First-principles data

scheelite-type CaMoO4 (I41/a), sodium substituting for molybdenum, 1/4 substitution by HISS → calculated largest E_g near the Fermi energy 2.799 eV, calculated HOMO-LUMO gap 0.218 eV, total magnetization of the cell 5 Bohr magnetons, maximum site-projected spin moment 1.231 Bohr magnetons [experimental value: undoped CaMoO4 (tetragonal scheelite, I41/a): band gap 3.79 eV (powder, UV-vis diffuse reflectance)]